Calculated properties

InP (P42/mnm), (001) surface, 18.7 Å film by WC (remark: doubtful: it includes the strain energy of another functional's geometry) -> E_surf 0.69 J/m2 [measured: InP (F-43m): surface energy = 0.86 J/m² (single crystal, (110) face, indentation bend fracture)]
ScInN2 (P3m1), (11-20) surface, 5.3 Å film by hybrid DFT (HSE06) -> ionization potential 5.01 eV
triclinic TaVSn2Se8 (P-1) by HISS -> maximum site-projected spin moment 1.942 Bohr magnetons
rhombohedral LaCr6S8 (R-3), point defect v_Cr⁰, 30-atom cell by hybrid DFT (HSE06) (remark: doubtful: the run may have ended in a false, metastable or unconverged electronic or spin state) -> total magnetization of the cell 6 Bohr magnetons, maximum site-projected spin moment 2.913 Bohr magnetons
monoclinic OsTlOCl4 (C2/m), 2D slab, 1 layer by r2SCAN+rVV10 -> theoretical band-gap energy 0.00 eV
SiGe5N8 (Pm), neutral Si-on-Ge antisite (site 5 of 5), 28-atom cell by GW (G0W0@PBEsol) -> theoretical largest gap near E_F 4.186 eV, theoretical ε(lowest unoccupied) − ε(highest occupied) 4.186 eV
orthorhombic BaCaGe (Pnma) by hybrid DFT (HSE06) -> theoretical band-gap energy 0.69 eV
MgLaSn6 (P4/mmm), neutral La vacancy, 32-atom cell, from the pure elements by DFT (r2SCAN) -> defect formation energy 3.37 eV
orthorhombic K2TiO3 (Cmcm), point defect Cs_K, 1 in 12 by hybrid DFT (HSE06) -> cell parameter a 10.22 Å, unit-cell parameter b 7.012 Å, unit-cell parameter c 5.469 Å, mean dopant-site bond length (CN = 5) 2.947 Å, volumetric strain based on volume per atom 2.245 %
tetragonal RuPdGa2 (P4/mmm), (110) slab, 6.5 Å film by mBEEF -> E_vac − E_F 4.85 eV
orthorhombic MnFeGe (Pmmn), (010) slab, 5.7 Å film by HSE12s -> E_vac − E_F 4.40 eV
MgPtTe (F-43m), Se substituting for Te, 1 in 8 by AM05 (remark: doubtful: it includes the strain energy of another functional's geometry) -> energy of substitution 0.30 eV
Ga6P5Sb (Cm), (010) surface, 17.6 Å film by DFT (LDA) -> theoretical band-gap energy 0.36 eV
monoclinic ordered MoSe0.5Te1.5 (Cm) by rVV10 (remark: without LO-TO splitting) -> maximum zone-center phonon frequency (no LO-TO splitting) 287 cm-1
hexagonal YNi6Ge6 (P6/mmm), (10-11) slab, 11.5 Å film by DFT (PBEsol) -> E_vac − E_F 4.73 eV
trigonal Fe2Ga3 (P-3m1), (0001) slab, 19.5 Å film by HSEsol -> E_vac − E_F 4.76 eV
rhombohedral BaPt3 (R-3m), (11-20) slab, 6.8 Å film by PET-OMat-S (machine-learned potential) -> E_surf 1.16 J/m2
monoclinic Nb3Ni5Sb5 (C2) by HISS+SOC -> theoretical band-gap energy 0.72 eV
tetragonal MgZr3Ti2 (P4/mmm), (110) slab, 6.4 Å film by DFT (PBEsol) -> E_surf 1.64 J/m2
TiSn4S5Se5, point defect Bi_S (site 1 of 5) in a sheet, 1 in 10 by MS-B86bl (remark: doubtful) -> E_vac − E_F 4.73 eV
Ti4ZnGe7 (I-4m2), neutral Ge-on-Ti antisite (10-fold site), 48-atom cell, from the pure elements by PET-OMat-S (machine-learned potential) -> defect formation energy 3.31 eV
tetragonal PtPdNi6 (P4/mmm), point defect Mn_Pd, 1 in 4 by r2SCAN+rVV10 -> DOS within ~0.4 eV of E_F 1.009 states/eV per atom, spin polarization ratio near the Fermi energy -68.62 %, total magnetization of the cell 25.34 Bohr magnetons, maximum site-projected spin moment 3.712 Bohr magnetons
TaSbO5 (Pmc21) by WC (remark: doubtful: it includes the strain energy of another functional's geometry) -> formation energy per atom -2.02 eV/atom
W2TiSi2C5 (P3m1), Ga substituting for Si (site 2 of 2), 1 in 8 by TM (remark: doubtful: it includes the strain energy of another functional's geometry) -> energy of substitution 0.94 eV
monoclinic ordered GaP0.5Sb0.5 (Cm), (010) slab, 8.2 Å film by MACE-MPA-0+D3(BJ) (machine-learned potential) -> E_surf 0.73 J/m2
monoclinic ordered Sn0.75Ge0.25O2 (Cm), point defect v_Sn⁰ (site 2 of 3), 36-atom cell, from the pure elements by DFT (PBEsol) -> defect formation energy 11.62 eV
Sc2GeTe4 (C2/m), Pb substituting for Ge, 1 in 5 by DFT (r2SCAN) -> cell parameter a 15.76 Å, unit-cell parameter b 4.182 Å, unit-cell parameter c 7.260 Å, mean dopant-site bond length (CN = 6) 3.159 Å, volumetric strain based on volume per atom 2.418 %
CaV2O6 (C2/m) by DFT (PBEsol) -> cell parameter a 10.46 Å, unit-cell parameter b 3.616 Å, unit-cell parameter c 7.165 Å, β (conventional cell) 101.8 deg [measured: a = 10.049, b = 3.671, c = 7.033 Å (powder XRD, on the paper's own axes)]
trigonal Ag5Bi2O6 (P-31m), point defect Mn_Ag (3-fold site), 1 in 15 by DFT (PBEsol) (remark: doubtful: two programs disagree under PBEsol) -> maximum site-projected spin moment 2.072 Bohr magnetons
Mg3BN3 (P63/m), (0001) surface, 8.9 Å film by sX-LDA -> CBM depth below vacuum 2.98 eV
tetragonal Al (I4/mmm) by rev-vdW-DF2 (remark: doubtful) -> DOS within ~0.4 eV of E_F 0.374 states/eV per atom
monoclinic SrTlO2Br (P21/m), (010) slab, 6.5 Å film by DFT (r2SCAN) -> E_surf 0.42 J/m2